First-principles data

| Formula | Symmetry | Functional | Result | experiment |
|---|---|---|---|---|
| Al2Cs3H5 | Amm2, no. 38 | HSE06 | magnetic moment per atom 0.00 Bohr magnetons per atom | - |
| InF3 | R-3c | r2SCAN+U | V/N 14.8 Å³/atom | volume = 15.19 Å³/atom (diffraction) |
| CoLa2O2Se2 | P42/nmc, no. 137 | r²SCAN | density ρ 6.13 g cm⁻³; decomposition energy (negative if stable) 2 meV atom⁻¹; cohesive energy per atom 5.84 eV per atom | - |
| Ca2CrOsO6 | P21/c | PBE | V/N 11.3 Å³/atom | - |
| Ga6EuSr2 | P6/mmm, no. 191 | r²SCAN | magnetic moment per atom 0.78 Bohr magnetons per atom | - |
| VK2Se3 | Cmc21, no. 36 | PBE | highest magnetic moment on any atom 1.02 Bohr magnetons; magnetisation μ_0M 0.06 T; lowest energy among non-FM spin configurations, referenced to FM 0.4 meV per magnetic atom | - |
| Tl3SeF | Cmcm | r²SCAN | formation energy from the elements -0.94 eV per atom | - |
| Na2PdC2 | P-3m1 | r²SCAN | computed minimum direct energy gap 1.09 eV | smallest direct gap = 2.09 eV (powder, diffuse reflectance) |
| Pd2Pb | Pnma | r²SCAN | K_0 117 GPa | - |
| NaMoN2 | P63/mmc | r²SCAN | V/N 10.9 Å³/atom | - |
| Cr2TeO5 | P21/m, no. 11 | r2SCAN+U | V/N 12.5 Å³/atom | - |
| K2COS2·2H2O | P1 | G0W0 from HSE06 | lowest direct HSE06+G0W0 bandgap 5.82 eV; smallest vertical gap relative to the band gap E_g, both from HSE06-based G₀W₀ 0.00 eV | - |